Computed values

Crystal & Symmetry & System & lab value & Theory & Remark & Result \\
\hline
HfMoN2 & P-3m1 & - & - & DFT (PBE) & - & energy of formation -0.80 eV/atom \\
Ga3ScO6 (gallium scandium oxide) & R-3, #148 & R-3-ordered, unlike-pair fraction 50% & - & r2SCAN meta-GGA & - & energy relative to the R3 order 4.585 meV/atom \\
K2GeBr6 & P4/mnc & - & - & DFT (PBE) & - & energy of formation -1.17 eV/atom \\
zinc-blende aluminium phosphide & - & - & static permittivity 9.8 (zincblende) & RPBE+D4 & - & static permittivity 10.0 \\
CdZn2O3 (cadmium zinc oxide) & Cm, #8 & +3% strain along [100], no Poisson relaxation & - & HSE06@PBE & - & calculated smallest direct gap 1.704 eV \\
TiMo3Al2C2 & P3m1 & +2% uniaxial strain along [0001] & - & DFT-LDA & - & energy relative to the unstrained cell 4.176 meV/atom; uniaxial stress, positive in tension 5.188 GPa \\
YScInN3 & I4mm & - & - & r2SCAN meta-GGA & - & calculated band gap 1.07 eV \\
Mn3SnC (manganese tin carbide) & Pm-3m, #221 & biaxial ε∥ = +1%, (001) plane & - & PET-OMat-S (machine-learned potential) & - & volume 12.0 Å³/atom \\
Zr3Ti3In2C2 (zirconium titanium indium carbide) & P-4m2, #115 & - & - & SevenNet-l3i5 (machine-learned potential) & - & bulk modulus 139 GPa \\
Ge5SiN8 & R-3m, #166 & - & - & r2SCAN+rVV10 & - & calculated band gap 2.65 eV \\
CdZn6Se3Te4 & R3m & - & - & LAK & doubtful: it includes the strain energy of another functional's geometry & energy of formation -0.68 eV/atom \\
diamond cubic silicon & - & - & volume 20.02 Å³/atom (300 K, diffraction) & optB88-vdW & - & volume 20.4 Å³/atom \\
Mo2S3Se & - & ultrathin sheet, +1.5% uniaxial strain along the shortest lattice vector, other dimensions fixed & - & Stillinger-Weber (force field) & - & energy relative to the unstrained cell 2.046 meV/atom; uniaxial stress, positive in tension 1.482 N/m \\
intermetallic FeNi5 & P-3m1, #164 & +2.4% uniaxial deformation along [0001] & - & DFT (PBE) & - & volume 11.2 Å³/atom \\
bismoclite (bismuthyl chloride) & - & under 4 GPa pressure & BiOCl (P4/nmm) at ambient pressure: smallest direct gap 3.5 eV (298 K, optical absorption) & GW (G0W0 from PBEsol) & - & calculated smallest direct gap 3.790 eV \\
GeSiO4 & P2_1/c, #14 & - & - & r2SCAN meta-GGA & - & volume 8.5 Å³/atom \\
KO4Br & I41/a & - & - & PW91 & - & mean electron mass 0.82 m_e \\
CdZnSn2O6 (cadmium zinc tin oxide) & R3, #146 & biaxial ε∥ = -1.5%, (10-10) plane & - & DFT-LDA & doubtful & hole mass (harmonic mean over directions) 2.393 m_e; energy relative to the unstrained cell 4.219 meV/atom \\
Sn5Ge7 (tin germanide) & C2, #5 & - & - & MACE-MPA-0 (machine-learned potential) & - & lowest optical phonon at the zone centre (negative if imaginary) 20.96 cm⁻¹ \\
WHfS4 (tungsten hafnium sulfide) & P-6m2, #187 & biaxial ε∥ = +0.8%, (0001) plane & - & rev-vdW-DF2 & - & volume 20.0 Å³/atom \\
ferroelectric LiNbO3 & R3c & started as R3c & electronic permittivity 4.5 (single crystal, at 1060 nm, square of refractive index at 1.06 um), refractive index 2.15 (at 1300 nm), size of the birefringence 0.0919 (single crystal, at 600 nm) & DFT (PBEsol) & - & lowest optical phonon at the zone centre (negative if imaginary) 149.0 cm⁻¹; mean electronic relative permittivity 5.482; long-wavelength refractive index (mean over directions) 2.341; birefringence (extraordinary less ordinary index) -0.036 \\
intermetallic Fe2Co3Cu3 & P4mm, #99 & - & - & DFT (PBE) & - & volume 11.6 Å³/atom \\
Hf2IrAgSn2 & R3m & - & - & DFT-LDA & - & mean electron mass 0.44 m_e \\
Zr2NbSnTe8 & P2/m & - & - & DFT (PBE) & - & energy of formation -0.54 eV/atom \\